{"compound": "NbPd2Al", "space_group": "P4/mmm", "system": "at 8 GPa", "method": "HISS", "density of states within about 0.2 eV of the Fermi energy [states/eV per atom]": 0.426, "mean magnitude of the group velocity on the Fermi surface [10⁵ m/s]": 6.167}
{"compound": "tetragonal Ti2Ru3Al", "space_group": "P4/mmm, No. 123", "method": "MS-B86bl", "volume [Å3/atom]": 14.1}
{"compound": "tetragonal Sn3Ge5", "space_group": "P-4m2, No. 115", "system": "under biaxial strain of -0.75% in the (110) plane", "method": "HISS", "remark": "doubtful", "calculated min. direct gap [eV]": 0.349}
{"compound": "LiTiRhSi", "space_group": "F-43m", "method": "PBEsol", "Poisson's ratio ν_H in the Hill approximation": 0.267, "polycrystalline longitudinal sound velocity [km/s]": 6.945, "aggregate shear-wave velocity V_S [km/s]": 3.913, "elastic Debye temperature θ_D [K]": 553.0}
{"compound": "tetragonal Pb2CGe", "space_group": "P-4m2, No. 115", "method": "PET-OMat-S (machine-learned potential)", "enthalpy of formation [eV atom⁻¹]": 0.95}
{"compound": "monoclinic SnGeSi", "space_group": "C2/m, No. 12", "system": "-2.4% biaxial (100) strain at constant perpendicular cell length", "method": "r²SCAN", "strain energy [meV per atom]": 15.94, "mean in-plane stress σ_∥ (positive = tensile) [GPa]": -4.394}
{"compound": "chalcopyrite MgSiN2", "space_group": "I-42d", "method": "SOGGA", "lowest q = 0 optical phonon frequency ν_opt (minus sign if imaginary) [1/cm]": 288.7}
{"compound": "KCsAl2Si2", "space_group": "P4mm", "method": "LDA", "volume [Å3/atom]": 25.7}
{"compound": "rhombohedral Sb3Al2PAs4", "space_group": "R3m, No. 160", "method": "PBEsol", "lowest q = 0 optical phonon frequency ν_opt (minus sign if imaginary) [1/cm]": -26.69}
{"compound": "tetragonal Ta4NiCo", "space_group": "I422, No. 97", "system": "ε_[001] = +0.5%, uniaxial", "method": "r²SCAN", "lowest q = 0 optical phonon frequency ν_opt (minus sign if imaginary) [1/cm]": 65.87}
{"compound": "rhombohedral Hg4Se3Te", "space_group": "R3m, No. 160", "method": "Stillinger-Weber (force field)", "Hill shear modulus [GPa]": 16.81, "modulus of elasticity (Hill average) [GPa]": 45.18, "elastic stiffness coefficient c11 [GPa]": 71.36, "elastic stiffness coefficient c12 [GPa]": 36.75, "elastic stiffness coefficient c13 [GPa]": 34.94, "elastic stiffness coefficient c33 [GPa]": 77.05}
{"compound": "monoclinic SrThBr6", "space_group": "C2/m, No. 12", "method": "PET-MAD-S 1.6+D3(BJ) (machine-learned potential)", "Hill shear modulus [GPa]": 7.65, "modulus of elasticity (Hill average) [GPa]": 19.52, "Poisson's ratio ν_H in the Hill approximation": 0.276}
{"compound": "orthorhombic LaAuGaAl2", "space_group": "Imm2, No. 44", "method": "PBEsol", "remark": "without LO-TO splitting", "highest Γ-point phonon frequency [1/cm]": 344}
{"compound": "RuCoNiAl3", "space_group": "P4mm", "system": "+1% biaxial strain in the (001) plane", "method": "LDA", "density of states within about 0.2 eV of the Fermi energy [states/eV per atom]": 0.405, "strain energy [meV per atom]": 2.622, "mean in-plane stress σ_∥ (positive = tensile) [GPa]": 3.502}
{"compound": "cubic YbNi4Cd", "space_group": "F-43m, No. 216", "system": "-3% biaxial (111) strain at constant perpendicular cell length", "method": "HSE06", "density of states within about 0.2 eV of the Fermi energy [states/eV per atom]": 0.524, "strain energy [meV per atom]": 25.05, "mean in-plane stress σ_∥ (positive = tensile) [GPa]": -10.32}
{"compound": "TaFePtPd", "space_group": "I-4m2", "system": "+2% biaxial strain in the (001) plane, other dimensions held", "method": "HSEsol", "total magnetic moment per atom [μB/atom]": 0.55}
{"compound": "rhombohedral caesium iodate", "space_group": "R3m, No. 160", "method": "r2SCAN+D4", "enthalpy of formation [eV atom⁻¹]": -1.13, "experiment": "CsIO3 (phase not stated): formation enthalpy = -526.3 kJ/mol (298 K)"}
{"compound": "TiS2", "space_group": "P42/mnm", "method": "PET-OMAD-S (machine-learned potential)", "remark": "without LO-TO splitting", "highest Γ-point phonon frequency [1/cm]": 398}
{"compound": "hexagonal TaPtSi", "space_group": "P63mc, No. 186", "method": "PBEsol", "remark": "without LO-TO splitting", "highest Γ-point phonon frequency [1/cm]": 344}
{"compound": "RuIr2Si2", "space_group": "P-3m1", "method": "LDA", "volume [Å3/atom]": 13.7}
{"compound": "HfV2N", "space_group": "P4/nmm", "system": "on the lattice of TiV2N", "method": "LDA", "calculated band gap E_g [eV]": 0.00}
{"compound": "chalcopyrite ZnSnAs2", "space_group": "I-42d", "method": "HSE06", "lattice constant a [Å]": 5.885, "c [Å]": 11.79, "mass per unit volume [g/cc]": 5.433, "mean nearest-neighbour distance [Å]": 2.518, "minimum distance from As to its nearest neighbors [Å]": 2.485, "longest As bond length in the first coordination shell [Å]": 2.618, "experiment": "a = 5.851, c = 11.704 Å (chalcopyrite, 298 K), density = 5.53 g/cm³ (chalcopyrite, pycnometric)"}
{"compound": "orthorhombic Ga2BiAsO8", "space_group": "Cmmm, No. 65", "method": "r²SCAN", "enthalpy of formation [eV atom⁻¹]": -1.47}
{"compound": "monoclinic Sn7Ge6Pb3", "space_group": "Pm, No. 6", "method": "r2SCAN+rVV10", "calculated band gap E_g [eV]": 0.00}
{"compound": "tetragonal Mn2AuGe", "space_group": "P4/mmm, No. 123", "method": "r2SCAN+SOC", "total magnetic moment per atom [μB/atom]": 2.06}
{"compound": "triclinic HgGaF4", "space_group": "P-1, No. 2", "method": "r2SCAN+D3(BJ)+SOC", "volume [Å3/atom]": 14.1}
{"compound": "tetragonal W2RhCu", "space_group": "I4/mmm, No. 139", "method": "HSE06", "volume [Å3/atom]": 14.2}
{"compound": "VWO5", "space_group": "Amm2", "system": "on the lattice of RuWO5", "method": "r²SCAN", "lowest q = 0 optical phonon frequency ν_opt (minus sign if imaginary) [1/cm]": -559.6}
{"compound": "rhombohedral graphite (C)", "space_group": "R-3m", "system": "-2% uniaxial strain along [11-20]", "method": "LDA", "volume [Å3/atom]": 8.4, "experiment": "unstrained C (R-3m): volume = 8.74 Å³/atom (diffraction)"}
{"compound": "hexagonal LiSrAs", "space_group": "P63/mmc, No. 194", "method": "HSE06", "energy at which optical absorption first reaches 10 per micrometre [eV]": 2.905, "optical reflectance for 589 nm light [%]": 27.78, "real refractive index (589 nm)": 3.226, "extinction coefficient κ (λ = 589 nm)": 0.096, "real refractive index (193 nm)": 1.742, "extinction coefficient κ (λ = 193 nm)": 1.672}
{"compound": "tetragonal MoAl", "space_group": "P4/nmm, No. 129", "method": "r²SCAN", "elastic stiffness coefficient c13 [GPa]": 130.2, "elastic stiffness coefficient c33 [GPa]": 274.0, "elastic stiffness coefficient c44 [GPa]": 133.7, "Poisson's ratio ν_H in the Hill approximation": 0.247, "polycrystalline longitudinal sound velocity [km/s]": 6.956, "aggregate shear-wave velocity V_S [km/s]": 4.034}
{"compound": "rhombohedral Na2LiInCl6", "space_group": "R3, No. 146", "method": "vdW-DF-cx", "remark": "doubtful: it includes the strain energy of another functional's geometry", "enthalpy of formation [eV atom⁻¹]": -1.68}